Calculated properties

compound & space group & theory & result & experiment \\
\hline
wurtzite InAs & P63mc & DFT (PBE) & C44 20.52 GPa; ν_H 0.282; Vickers hardness (empirical model) 3.697 GPa; isotropic aggregate V_P 3.917 km/s; aggregate shear-wave velocity V_S 2.158 km/s; Debye temperature from elastic constants 230.5 K & InAs (F-43m): Poisson's ratio 0.28 (polycrystal), Knoop hardness 4.22 GPa, longitudinal speed of sound 4.2 km/s, transverse speed of sound 2.35 km/s, Debye temperature 249 K (bulk value) \\
Al2As5B3 & No. 160 & r2SCAN meta-GGA & cell volume per atom 17.2 Å3/atom & - \\
Ge3N8Si3 & No. 6 & DFT-LDA & direction-averaged hole mass m_h (harmonic mean) 1.246 m_0 & - \\
Ge2Pd3Pt2V3 & No. 156 & DFT (PBEsol) & DOS near E_F (about ±0.2 eV) 1.071 states/eV per atom; DOS spin polarization near E_F 18.80 %; highest spin magnetic moment among all atomic sites 1.387 μB & - \\